DFT results

crystal  symmetry  system  theory  result  lab value
yttrium orthotantalate  I-4m2  -  DFT-PBE  lattice parameter a 4.017 angstrom; lattice parameter c 11.15 angstrom; density 6.162 g/cm³; average nearest-neighbor distance 2.028 angstrom; shortest interatomic distance 1.982 angstrom  YTaO4 (phase not stated): density = 7.5 g/cm³ (Nb-activated phosphor)
Sn2GeSi  P3m1  Bi substituting for Sn (next to 4 Sn), 6.25% Bi  DFT-r2SCAN  lattice parameter a 4.272 angstrom; lattice parameter c 14.26 angstrom; ⟨d_NN⟩ (dopant site, 4-fold coordination) 2.880 angstrom; volume change per atom 0.884 %  -
TiVAl2O6  R-3  -  DFT-PBEsol  lattice parameter a 4.958 angstrom; lattice parameter c 14.13 angstrom  -
vanadium(IV) selenide  P-3m1  -  PBE+D3(BJ)  lattice parameter a 3.302 angstrom; lattice parameter c 5.971 angstrom; density 6.151 g/cm³; average nearest-neighbor distance 2.473 angstrom; average layer-to-layer distance 5.971 angstrom  a = 3.35, c = 6.1 Å (1T)
PdCo2Si6  P-3m1  -  DFT-r2SCAN  lattice parameter a 3.780 angstrom; lattice parameter c 9.832 angstrom  -
SnSi5  P3m1  Bi_{Sn}, 1 of 4 replaced  DFT-PBEsol  lattice parameter a 3.984 angstrom; lattice parameter c 9.725 angstrom; ⟨d_NN⟩ (dopant site, 4-fold coordination) 2.642 angstrom; volume change per atom 0.397 %  -
MgZn3Cl8  P1  S_{Cl} (site 4 of 8), 1 of 16 replaced  DFT-r2SCAN  lattice parameter a 6.106 angstrom; cell length b 6.518 angstrom; lattice parameter c 7.781 angstrom; ⟨d_NN⟩ (dopant site, 2-fold coordination) 2.280 angstrom; volume change per atom -0.863 %  -
MgSnP2  P3m1  O_{P} (next to 1 Mg and 3 Sn), 1 of 18 replaced  DFT-PBE  lattice parameter a 4.155 angstrom; lattice parameter c 6.701 angstrom; ⟨d_NN⟩ (dopant site, 4-fold coordination) 2.359 angstrom; volume change per atom -2.562 %  -
Si3C  R3m  Al substituting for Si (next to 3 C), 1 in 21  DFT-r2SCAN  lattice parameter a 3.408 angstrom; lattice parameter c 17.65 angstrom; ⟨d_NN⟩ (dopant site, 3-fold coordination) 2.150 angstrom; volume change per atom 0.799 %  -
InCu7O4  C2/m  -  DFT-PBE  lattice parameter a 6.414 angstrom; cell length b 6.056 angstrom; lattice parameter c 9.218 angstrom  -
In3Al2As5  R3m  -  DFT-r2SCAN  lattice parameter a 4.194 angstrom; lattice parameter c 51.52 angstrom  -
Ga2AsSb  P3m1  Ge_{Sb}, 1 of 9 replaced  DFT-r2SCAN  lattice parameter a 4.130 angstrom; lattice parameter c 6.876 angstrom; ⟨d_NN⟩ (dopant site, 4-fold coordination) 2.430 angstrom; volume change per atom -1.781 %  -
zinc-blende ZnTe  -  -  DFT-PBE  lattice parameter a 6.180 angstrom  a = 6.1 Å (bulk)
ScGe2SbSe5  P3m1  -  r2SCAN+rVV10  lattice parameter a 3.945 angstrom; lattice parameter c 15.99 angstrom  -
TaWCN  Pmm2  Si substituting for C (next to 2 Ta and 4 W), 12.5% Si  DFT-PBEsol  lattice parameter a 2.879 angstrom; cell length b 2.948 angstrom; lattice parameter c 10.19 angstrom; ⟨d_NN⟩ (dopant site, 6-fold coordination) 2.344 angstrom; volume change per atom 2.977 %  -
VAl3O6  R3  Ti substituting for V, 1 in 4  DFT-PBE  lattice parameter a 4.898 angstrom; lattice parameter c 13.34 angstrom; ⟨d_NN⟩ (dopant site, 6-fold coordination) 2.004 angstrom; volume change per atom 0.372 %  -
CoPtNi  P3m1  -  DFT-PBEsol  lattice parameter a 2.618 angstrom; lattice parameter c 6.210 angstrom; density 14.09 g/cm³; average nearest-neighbor distance 2.481 angstrom; shortest interatomic distance 2.413 angstrom  -
Ag2In5  C2/m  -  DFT-PBEsol  lattice parameter a 10.08 angstrom; cell length b 4.339 angstrom; lattice parameter c 7.206 angstrom; density 8.449 g/cm³; average nearest-neighbor distance 3.056 angstrom; lattice angle β of the conventional cell 99.96 degrees  -
orthorhombic barium diiodide  -  -  DFT-PBE  lattice parameter a 8.969 angstrom; cell length b 5.427 angstrom; lattice parameter c 10.84 angstrom  a = 8.922, b = 5.304, c = 10.695 Å (quoted from Brackett et al., on the paper's own axes)
WMo3N2  Pmm2  -  DFT (LDA)  lattice parameter a 4.212 angstrom; cell length b 4.214 angstrom; lattice parameter c 7.880 angstrom  -
LaYAl2O6  Imm2  Cd_{Al}, 1 of 8 replaced  DFT-PBE  lattice parameter a 5.397 angstrom; cell length b 7.713 angstrom; lattice parameter c 5.428 angstrom; ⟨d_NN⟩ (dopant site, 6-fold coordination) 2.168 angstrom; volume change per atom 4.447 %  -
Sn3PbTe4  Pm-3m  As_{Te} (next to 6 Sn), 1 of 16 replaced  DFT-PBE  lattice parameter a 6.409 angstrom; ⟨d_NN⟩ (dopant site, 6-fold coordination) 3.011 angstrom; volume change per atom -2.228 %  -
BaSnS2  P21/c  -  DFT (LDA)  lattice parameter a 5.994 angstrom; cell length b 11.87 angstrom; lattice parameter c 6.144 angstrom; density 4.907 g/cm³; average nearest-neighbor distance 2.666 angstrom; lattice angle β of the conventional cell 97.59 degrees  a = 6.092, b = 12.162, c = 6.246 Å (monoclinic, P21/c setting, powder XRD, on the paper's own axes), density = 4.6298 g/cm³ (monoclinic, from X-ray cell)
LuScB2O6  R-3  Ca_{Lu}, 1 of 4 replaced  DFT-PBE  lattice parameter a 4.892 angstrom; lattice parameter c 16.06 angstrom; ⟨d_NN⟩ (dopant site, 6-fold coordination) 2.370 angstrom; volume change per atom 1.355 %  -